First-principles data

crystal; space group; case; functional; remark; result; lab value
La3GdO4Cl4; Pmm2; -; r2SCAN meta-GGA; -; bulk modulus 76 GPa; -
TaNi5; F-43m; -; r2SCAN meta-GGA; -; "net transport spin polarization along the majority-spin direction 0.00 %; min. plasma freq. over all directions 3.38 eV; maximum plasma frequency over all directions 3.38 eV; resistivity scaling figure of merit ρ_0 × λ 11.9 10⁻¹⁶ Ω m²; ρ × λ (best axis) 11.9 10⁻¹⁶ Ω m²; (ρλ)_max (worst axis) 11.9 10⁻¹⁶ Ω m²"; -
Li2SrBr4; C2/m; -; r2SCAN meta-GGA; -; ΔE_f -2.0 eV/atom; -
Sr6PtTi5O18; C2/m; (10-1) surface, on: cation; r2SCAN meta-GGA; with the H2O and NH3 split; adsorption energy difference (H2O minus NH3) at a metal or metalloid cation site -0.66 eV; -
Sb7Te; C2/m; -; r2SCAN+rVV10; -; total magnetic moment per atom 0.0 μB/atom; -
K7BaW8O24; Pm-3m; -; r2SCAN meta-GGA; -; mean atomic volume 12 Å³/atom; -
MgZnGaS3Cl; Pm; (001) surface; r2SCAN meta-GGA; -; specific surface energy 0.1 J/m²; -
Ni5Sn; C2/m; -; r2SCAN meta-GGA; the magnetic order is undecided; total magnetic moment per atom 0.3 μB/atom; -
aluminium nitride (AlN); -; -; the study of doping limits (r2SCAN, against HSE06's band edges); -; "p-type doping limit relative to the valence band maximum 0.23 eV; depth of the n-type pinning level below the bottom of the conduction band -0.21 eV"; -
Na2NbI6; R-3; (0001) surface; HSE06, as a correction to r2SCAN+rVV10; -; "ionisation energy calculated with HSE06 6.27 eV; HSE06 electron affinity of the most stable surface 5.18 eV"; -
Al19VTe10S20; P1; -; r2SCAN+rVV10; the magnetic order is undecided; total magnetic moment per atom 0.0 μB/atom; -
MgPd2Ga; P63/mmc; -; r2SCAN meta-GGA; -; "rigidity modulus 35 GPa; Young's modulus E 96 GPa"; -
NaSnSi3P4; C2/m; -; r2SCAN+rVV10; -; computed smallest direct gap 1.28 eV; -
Ca3LaH9; Cm; -; DD-r2SCANH with spin-orbit coupling; -; E_g^dir − E_g (DD-r2SCANH) 0.36 eV; -
Nb6Si5; Ibam; -; r2SCAN meta-GGA; -; mean atomic volume 16 Å³/atom; -
YAsTe; Pnma; -; r2SCAN+rVV10; -; ΔE_f -1.4 eV/atom; -
Tl3CdBr2Cl3; C2/m; -; G0W0 from r2SCAN (with r2SCAN's spin-orbit coupling added); -; "computed minimum direct band gap (G0W0+SOC) 3.90 eV; computed energy difference between the lowest direct and fundamental quasiparticle gaps (G₀W₀ including spin–orbit coupling) 0.34 eV"; -
Ga12SbAs2P9; Cm; -; HSE06 hybrid DFT; -; computed band gap 1.3 eV; -
FrPaO3; Pm-3m; -; r2SCAN meta-GGA; -; ΔE_f -3.2 eV/atom; -
Al3SbTe3; Pmm2; -; HSE06 hybrid DFT; -; "computed smallest direct gap 1.58 eV; computed band gap with SOC 1.40 eV"; -
Hf2N2Te; C2/c; start: r²SCAN; G0W0 from r2SCAN; -; "smallest vertical quasi-particle gap at the G₀W₀ level with an r²SCAN reference 2.47 eV; G₀W₀/r²SCAN gap difference E_g(direct) − E_g(fundamental) 0.14 eV"; -
CdZn3Ga4Sb4Te4; R3m; -; r2SCAN+rVV10; -; bulk modulus 52 GPa; -
ordered Cd0.25Zn0.75O; P-43m; -; HSE06 hybrid DFT; -; "computed smallest direct gap 1.90 eV; density 5.98 g cm⁻³; formation energy with respect to competing phases 41 meV/atom"; Cd0.25Zn0.75O (alloy, P63mc): band gap = 2.46 eV (film, near-band-edge luminescence)
Ti3Au3C2; P63/mmc; (0001) surface; the study of adsorption in HSE06+D4 (starting from r2SCAN's structures); on one of two sides that nearly tie; oxygen adsorption energy E_ads at the HSE06-D4 level 2.91 eV; -